First-principles data

TiPdNiGa (No. 216)
functional: SCAN
calculated energy band gap: 0.00 eV

Hg₅ZnSe₂Te₄ (No. 156), in the unit cell of Cd₅ZnSe₂Te₄
functional: r2SCAN+SOC
calculated energy band gap: 0.00 eV

AgCuAl₆ (No. 225)
functional: HSE06
calculated energy band gap: 0.00 eV

YScAu₂Ga₂ (No. 164), in the unit cell of YScCu₂Ga₂
functional: HSE06
calculated energy band gap: 0.00 eV

K₂NaIrH₆ (No. 225), -0.8% isotropic strain within the (110) plane
functional: HSE06
calculated energy band gap: 3.92 eV

ordered AlP₀.₅Sb₀.₅ (No. 160), under 1 GPa pressure
functional: HSE06
calculated energy band gap: 1.09 eV

iridium monoboride (No. 129)
functional: LDA
calculated energy band gap: 0.00 eV

MgAuSn (F-43m), on the lattice of MgCuSn
functional: AM05+SOC
calculated energy band gap: 0.00 eV

zincblende scandium(III) nitride
functional: HSE06
calculated energy band gap: 3.63 eV
experiment: ScN (rock salt, Fm-3m): band gap = 1.2 eV (ARPES)

MgGa (No. 63)
functional: HSE06
calculated energy band gap: 0.00 eV

B3 beryllium selenide
functional: mBEEF
calculated energy band gap: 3.42 eV
experiment: band gap = 4.3 eV (adamantine, 300 K)

Zr4S7Te (R3m), on the lattice of Sn4S7Te
functional: HISS
calculated energy band gap: 1.02 eV

MoCu (No. 11), in the unit cell of MoAg
functional: HSE06
calculated energy band gap: 0.00 eV

rock-salt PbSe (Fm-3m)
functional: HSE06
calculated energy band gap: 0.78 eV
experiment: band gap = 0.27 eV (powder, diffuse reflectance)

ordered RbAlSi₀.₅Ge₀.₅ (No. 38)
functional: GW (G0W0 from r2SCAN)
calculated energy band gap: 0.50 eV

LaCuSn (P63mc), on the lattice of LaAuSn
functional: r2SCAN
calculated energy band gap: 0.00 eV